Benchmark for C2H12CuN8O8 (C2/c)

Volume. Measurements give 9.35 Å³/atom (293 K, diffraction). Calculations give 8.7 Å³/atom with r2SCAN+rVV10.